First-principles data

According to WC, A15 V3Ge (-0.5% [001] uniaxial strain) has a density of states within about 0.2 eV of the Fermi energy of 1.545 states/eV per atom.

At the DFT-r2SCAN level, Lu2RhNi3 in R-3m shows a mean atomic volume of 15.0 Å3/atom.

According to DFT-r2SCAN, ZnSc2SnN4 in I-4 (at the lattice parameters of ZnAl2SnN4) (remark: without LO-TO splitting) has a highest optical phonon frequency at Γ of 766 cm⁻¹.

According to DFT-PBEsol, ScGaWO6 in P-31c has a θD from the mean sound velocity of 543.3 K.

According to WC, ScSbSe in P4/nmm has a density of states within about 0.2 eV of the Fermi energy of 0.449 states/eV per atom.

At the DFT-r2SCAN level, BaSrCu2 in P4/mmm shows an E_form of 0.10 eV per atom.

According to DFT-HSE06, WNbCN in Pmma has a density of states within about 0.2 eV of the Fermi energy of 0.151 states/eV per atom.

According to GW (G₀W₀@PBEsol), LiSc2TaO6 in R3 (biaxially strained by +1.5% in the (0001) plane) has a calculated VBM–CBM gap of 6.24 eV.

At the DFT-PBEsol level, Y2FeZnC in P4/mmm shows a calculated VBM–CBM gap of 0.00 eV.

At the SevenNet-l3i5 (machine-learned potential) level, K3TeO3F3 in R3 shows a lowest q = 0 optical phonon frequency ν_opt (minus sign if imaginary) of 60.96 cm⁻¹.

According to DFT (LDA), BaCuAlSi2 in I-4m2 has a mean atomic volume of 18.8 Å3/atom.

According to DFT-PBEsol, CaYPt2 in P4/mmm has a B0 of 90 GPa.

According to DFT (LDA), fcc iridium in Fm-3m (biaxially strained by +0.8% in the (111) plane) has a mean atomic volume of 14.0 Å3/atom. In the lab, unstrained Ir (Fm-3m) shows a volume of 14.15 Å³/atom (diffraction).

According to SOGGA11, Al6P5As in P-4m2 has a lowest q = 0 optical phonon frequency ν_opt (minus sign if imaginary) of 51.63 cm⁻¹.

According to DFT (LDA), Rh2Ni3 in Immm has a magnetic moment per atom of 0.00 Bohr magnetons per atom.

At the DFT-r2SCAN level, CaLaPdAu in Amm2 shows an electrical resistivity at 300 K of 27.0 μΩ cm.

At the DFT-PBEsol level, NaGaIn2I6 in R-3 shows a directionally averaged hole effective mass (harmonic mean) of 1.798 m_0, a Hill-averaged shear modulus GH of 3.49 GPa, a Young's modulus (Voigt–Reuss–Hill average) of 9.60 GPa, an elastic stiffness coefficient c11 of 20.72 GPa and an elastic stiffness coefficient c12 of 13.35 GPa.

At the DFT-PBEsol level, lanthanum orthoniobate (LaNbO4) in Cmc21 shows a mean atomic volume of 13.4 Å3/atom. Experiment gives LaNbO4 (C2/c) a volume of 13.85 Å³/atom (diffraction).

At the DFT-r2SCAN level, FeSbS in P21/c shows a B0 of 130 GPa.

At the DFT-r2SCAN level, AlB2N3 in P3m1 (-0.5% [11-20] uniaxial strain) shows a calculated VBM–CBM gap of 3.62 eV.

According to PBEsol+SOC, CrSnO2 in P63/mmc (biaxially strained by +1.5% in the (11-20) plane) has a magnetic moment per atom of 0.74 Bohr magnetons per atom.

At the DFT (LDA) level, Sr2PdZnN in P4/mmm shows a mean atomic volume of 19.9 Å3/atom.

At the DFT-r2SCAN level, ZrWSn2Se3S5 in P1 shows an E_form of -0.74 eV per atom.

At the DFT-PBEsol level, TiCo2Al2 in I4/mmm (remark: without LO-TO splitting) shows a highest optical phonon frequency at Γ of 337 cm⁻¹.

At the CHGNet 0.3.0 (machine-learned potential) level, NiPtO3 in R-3 shows a Hill-averaged shear modulus GH of 38.04 GPa, a Young's modulus (Voigt–Reuss–Hill average) of 105.0 GPa, a polycrystalline Poisson's ratio ν (Hill average) of 0.379, a longitudinal wave speed cL in a polycrystal of 4.628 km s⁻¹, a S-wave velocity of the polycrystalline material of 2.041 km s⁻¹ and a θD from the mean sound velocity of 308.7 K.

According to DFT-PBEsol, KIn4 in I4/mmm (remark: without LO-TO splitting) has a highest optical phonon frequency at Γ of 163 cm⁻¹.

According to DFT-r2SCAN, Ti3Cu4 in I4/mmm (biaxially strained by +2% in the (001) plane) has an ε⊥ (normal to the (001) plane) of -1.790 %.

According to MACE-MPA-0 (machine-learned potential), Ni2ZrGe2 in I4/mmm has a Hill-averaged shear modulus GH of 57.47 GPa, a Young's modulus (Voigt–Reuss–Hill average) of 153.2 GPa, an elastic stiffness coefficient c11 of 200.2 GPa, an elastic stiffness coefficient c12 of 105.0 GPa, an elastic stiffness coefficient c13 of 138.3 GPa and an elastic stiffness coefficient c33 of 238.1 GPa.

According to HISS, Ti3Zn2Ga in P4/mmm (biaxially strained by +1.5% in the (001) plane, cell otherwise fixed) (remark: without LO-TO splitting) has a highest optical phonon frequency at Γ of 245 cm⁻¹.

At the DFT-r2SCAN level, RuRh3 in Pm-3m shows a density of states within about 0.4 eV of the Fermi energy of 1.225 states/eV per atom, a Hill-averaged shear modulus GH of 180.7 GPa, a Young's modulus (Voigt–Reuss–Hill average) of 450.8 GPa, a maximum zone-centre vibrational frequency of the computational cell of 219.2 cm⁻¹, an enthalpy of mixing ΔH_mix with respect to pure Fm-3m rhodium and Fm-3m ruthenium of 9.833 meV/atom and a polycrystalline Poisson's ratio ν (Hill average) of 0.247.

According to DFT-r2SCAN, Sr2AlSbO6 in I4/m has a lowest q = 0 optical phonon frequency ν_opt (minus sign if imaginary) of 23.11 cm⁻¹.

According to DFT-HSE06, CaGaH5 in P21 (biaxially strained by +2% in the (001) plane) has a lowest q = 0 optical phonon frequency ν_opt (minus sign if imaginary) of 56.08 cm⁻¹.